CdI2-type Se<sub>2</sub>Zr (0001) surface by r²SCAN+rVV10 -> IP 5.96 eV; vs experiment: Se2Zr (P-3m1): ionisation energy 6.12 eV (single crystal, (001) face, photoemission)
Mg<sub>2</sub>O<sub>8</sub>Pt<sub>3</sub> in R-3m by HSE06 -> computed direct gap E<sub>g</sub>^dir 3.57 eV
Co<sub>6</sub>GeMn<sub>5</sub> (11-20) surface in P-3m1 by r2SCAN -> γ<sub>surf</sub> 2.32 J/m^2
MoO<sub>4</sub>W in P2<sub>1</sub>/c by r²SCAN+U -> enthalpy of formation -2.07 eV/atom
BLi<sub>3</sub>N<sub>2</sub> in P4<sub>2</sub>/mnm by diffusion Monte Carlo on cohesion (with LDA's fixed nodes) -> E<sub>coh</sub> (DMC) 4.39 eV/atom
Al<sub>3</sub>Th<sub>2</sub>Ti in R-3m by revTPSS -> average volume per atom 21.4 Å³/atom
BiZr<sub>8</sub> in I4/mmm by r2SCAN -> enthalpy of formation -0.10 eV/atom
F<sub>5</sub>GeLi in C2/c by HSE06 -> computed VBM–CBM gap 8.10 eV
F<sub>5</sub>GaMn (11-2) surface in C2/c by r²SCAN+U -> IP 7.27 eV
Ba2NH in R-3m by r2SCAN -> average volume per atom 24.0 Å³/atom; vs experiment: volume 23.97 Å³/atom (293 K, diffraction)
BCa<sub>3</sub>N<sub>3</sub> in P4/mmm by r²SCAN+rVV10 -> magnetic moment 0.00 μB per atom
Co<sub>2</sub>H<sub>6</sub>Sr in Pmma by r2SCAN -> highest magnetic moment on any atom 1.39 μB, μ_0M_s 0.00 T, absolute spin polarisation at the Fermi level 0.00 %, FM stabilisation energy against the most favourable competing order -11 meV per magnetic atom
Li2MgHfO4 in I-4m2 by HSE06 -> computed direct gap E<sub>g</sub>^dir 5.45 eV, computed band gap including spin-orbit coupling 5.25 eV
Fe<sub>4</sub>O<sub>12</sub>P<sub>3</sub> in Cc by r²SCAN+U -> magnetic moment 0.00 μB per atom
ZrPdPb in P63/mmc, (0001) surface by r2SCAN -> E<sub>vac</sub> − E<sub>F</sub> 3.49 eV
H<sub>4</sub>Mg<sub>2</sub>Ni (111) surface in C2/c, spin-restricted by r2SCAN -> γ<sub>surf</sub> 0.63 J/m^2
GeNi<sub>2</sub> (101) surface in Pnma, spin-restricted by r2SCAN -> E<sub>vac</sub> − E<sub>F</sub> 4.84 eV
Ca<sub>2</sub>O<sub>4</sub>Si in P-3m1 by r2SCAN -> average volume per atom 13.9 Å³/atom; vs experiment: Ca2O4Si (P21/c): volume 12.32 Å³/atom (diffraction)
SrTcO3 in Pnma, double counting: following, bands: pbesol, kelvin: 600 by PBEsol+DMFT at 600 K, paramagnetic -> gap in the paramagnetic DMFT spectral function 0.9 eV, largest long-time local moment (z component, paramagnetic DMFT) 2.53 μB, maximum instantaneous local moment along a single axis (DMFT) 2.776 μB
RbNa2P in Pmmn by r²SCAN+rVV10 -> magnetic moment 0.00 μB per atom
B<sub>4</sub>PuRh in Pbam by r2SCAN -> highest magnetic moment on any atom 4.33 μB, μ_0M_s 0.00 T, absolute spin polarisation at the Fermi level 0.00 %, FM stabilisation energy against the most favourable competing order -59.1 meV per magnetic atom
CS<sub>4</sub>Sc<sub>5</sub> in I4/m by r2SCAN -> density ρ 3.60 g/cm³, energy above the lowest-energy combination of other phases 23 meV atom⁻¹, cohesive energy of the solid 5.86 eV/atom, electronic DOS g(E<sub>F</sub>) 0.44 per eV per atom
2H-NbS<sub>2</sub> in P6<sub>3</sub>/mmc by r²SCAN+rVV10 -> highest magnetic moment on any atom 0.42 μB, μ_0M_s 0.00 T, FM stabilisation energy against the most favourable competing order -6 meV per magnetic atom
Cu<sub>2</sub>S<sub>3</sub>Sn in Cc by r2SCAN -> enthalpy of formation -0.42 eV/atom; vs experiment: formation enthalpy -264 kJ/mol (from its formation enthalpy from sulphides)